Calculated properties

Sn4Zr4TiHf (space group P4/m); HISS; calculated band gap 0.00 eV
AuRhTa12Sb2 (space group Pmm2), ε_biax = +0.8% in the (001) plane; r2SCAN+SOC; calculated band gap 0.00 eV
Ba3Mg3In2Ga (space group P-62m), +3% biaxial strain in the (11-20) plane; HSE03; calculated band gap 0.00 eV
C3H9ClSn (space group P2_1/m), pressure: 1 GPa; mBJ; calculated band gap 6.36 eV
Cu6SiO8 (space group F-43m); hybrid DFT (HSE06); calculated band gap 1.88 eV
Cs2SeCl2Br4 (space group I4/mmm); DFT-PBEsol; calculated band gap 1.74 eV
gamma-InSe (space group R3m), uniaxial strain ε = +2% along [1-100]; HSE06+D3; calculated band gap 1.06 eV; vs measured: unstrained InSe (γ, R3m): band gap = 1.25 eV (single crystal, 298 K, PL peak energy, exfoliated multilayer flake about 20 nm thick, photoluminescence)
Ga2TeS (space group P-6m2), ordered P3m1 structure with 0% unlike-atom pairs; HSE06+D3; calculated band gap 1.25 eV
C18H4Br4N4S4 (space group P-1), pressure: 2 GPa; HSE06+D3; calculated band gap 1.94 eV
Sn2TaS6 (space group R-3), with the lattice vectors of VSn2S6; MS1; calculated band gap 0.00 eV
CdZnTe2 (space group R3m), -2% biaxial strain in the (0001) plane; HSE06@PBE; calculated band gap 1.59 eV
Ni7ScO12 (space group Im-3); N12; calculated band gap 0.00 eV
SnBaO3 (space group R-3); DD-RSH-CAM; calculated band gap 5.75 eV; vs measured: SnBaO3 (perovskite, Pm-3m): band gap = 3.1 eV
Cd2Pd6B (space group Fm-3m); DFT-PBEsol; calculated band gap 0.00 eV
Ba4SSe3 (space group Cmmm); M06-SX; calculated band gap 2.97 eV
Ag4B4TeSSe6 (space group P1); hybrid DFT (HSE06); calculated band gap 2.34 eV
SnZrS2Se2 (space group Cm); HSE06+D3(BJ) (remark: doubtful); calculated band gap 0.37 eV
YP5 (space group P2_1/m), uniaxial strain ε = +3% along [100]; DFT (r2SCAN); calculated band gap 0.33 eV
MgMoO4 (space group C2/c); r2SCAN+rVV10; calculated band gap 3.12 eV; vs measured: MgMoO4 (C2/m): band gap = 4.97 eV (single crystal, optical absorption edge)
AgBr3 (space group R-3m); DFT-PBEsol (remark: doubtful: the gap is so narrow that the bands may be crossed or inverted); calculated band gap 0.04 eV
AlScMg2 (space group I4/mmm); v2-sregTM; calculated band gap 0.00 eV
RuMg6S6O2 (space group I4/mmm); HSE03; calculated band gap 1.90 eV
Ti2Te3 (space group R-3); hybrid DFT (HSE06); calculated band gap 0.00 eV
Co3Mn (space group P-6m2), with the lattice vectors of WCo3; hybrid DFT (HSE06); calculated band gap 0.00 eV
ZnMgSeTe (space group R3m); GW (G₀W₀@r2SCAN); calculated band gap 1.96 eV
Sc2CoO (space group R-3m), uniaxial strain ε = -3% along [0001]; PBEsol+DMFT; calculated band gap 0.00 eV
Ni2PdSn2 (space group P3m1), +1.5% biaxial strain in the (0001) plane, other dimensions held; hybrid DFT (HSE06); calculated band gap 0.00 eV
AuMo2 (space group I4/mmm), pressure: 5 GPa; DFT-PBEsol; calculated band gap 0.00 eV
FeAl3Ba2O8 (space group P3); HISS; calculated band gap 5.79 eV
CBrN (space group Pmmn); HISS; calculated band gap 6.85 eV
HfCdCu2Se4 (space group I-42m), uniaxial strain ε = -1% along [001]; GLLB-SC; calculated band gap 2.19 eV
beta-BiI (space group C2/m); LDA (VWN); calculated band gap 0.62 eV; vs measured: band gap = 0.12 eV (at 316 K, by angle-resolved photoemission, on a single crystal)